First-principles data

crystal & symmetry & method & average volume per atom [Å³/atom] & experimental value \\
\hline
KY(TeO$_{3}$)$_{2}$ & No. 62 & r2SCAN+rVV10 & 17 & volume = 17.39 Å³/atom (298 K, diffraction) \\
La5Si3 & I4/mcm & vdW-DF-cx & 27 & volume = 28.05 Å³/atom (diffraction) \\
B2 GdRh & - & vdW-DF-cx & 20 & volume = 20.27 Å³/atom (diffraction) \\
β-GaS & P63/mmc & rVV10 & 22 & volume = 21.57 Å³/atom (diffraction) \\
cerium(III) phosphate (CePO$_{4}$) & No. 14 & PBEsol & 12 & volume = 12.48 Å³/atom (diffraction) \\
AlB2-type terbium diboride & - & PBE & 12 & volume = 12.20 Å³/atom (diffraction) \\
kyawthuite (bismuth antimonate) & - & PBEsol & 13 & volume = 12.86 Å³/atom (293 K, diffraction) \\
chalcopyrite silver gallium telluride & - & revPBE & 33 & volume = 29.51 Å³/atom (diffraction) \\